Computed values

C2SiW in No. 186, neutral antisite W on the Si sublattice (W_Si), 32-atom supercell by GGA-PBEsol => mean outward NN displacement Δr around the defect 0.076 Å, maximum displacement of a host atom from its unrelaxed position 0.142 Å
Ge5SSe2Te2 in Cm, (010) surface, 4.0 Å film by DFT-LDA => electron affinity 4.12 eV
thortveitite-type Mg2As2O7 in C2/m, (110) surface, 5.1 Å film by revTPSS => electron affinity 3.93 eV
Al4AsSb3 in R3m by GGA-PBEsol => formation enthalpy -0.17 eV per atom
wurtzite zinc selenide, N atom occupying a Se lattice site (N_Se), sublattice concentration 1/18 by GGA-PBEsol => ΔE_sub 2.50 eV
GeMgO6SiZn in No. 146 by rigid-ion Morse (force field) => elastic tensor component C44 63.47 GPa, maximum zone-centre phonon frequency ω_max of the modelled cell 893.4 cm-1, mixing enthalpy with respect to R3 MgZnGe2O6 and R3 MgZnSi2O6 9.067 meV/atom, Poisson's ratio νH in the Hill approximation 0.304, vL (polycrystal) 7.976 km s⁻¹, transverse wave speed cT in a polycrystalline solid 4.232 km s⁻¹
3R-tungsten disulfide in No. 160, 2D sheet, layer count 2 by rev-vdW-DF2 (remark: doubtful) => VBM depth below vacuum 5.40 eV; vs measured: WS2 (R3m): ionisation energy = 5.74 eV (film, 1 layer)
rock-salt silver chloride in No. 225, Ni atom occupying an Ag lattice site (Ni_Ag), sublattice concentration 1/16 by GGA-PBEsol (remark: doubtful) => ΔE_sub 1.15 eV
fcc cobalt, (110) facet, slab thickness = 8.7 Å by GGA-PBE => E_vac − EF 4.45 eV; vs measured: Co (fcc, Fm-3m): work function = 5 eV
LiOH (lithium hydroxide) in No. 129, 2D sheet, layer count 5 by HSE06@PBE => electron affinity 0.82 eV
Al2Ba3Si2 in No. 71, (010) facet, slab thickness = 12.5 Å by r²SCAN => density of states N(E) averaged over approximately EF ± 0.2 eV 0.601 states/eV per atom
AlGa3Sb4 in No. 156 by GGA-PBE (remark: doubtful: the cell and its end members may not have kept one structure) => mixing enthalpy with respect to P63mc AlSb and P63mc GaSb 1.555 meV/atom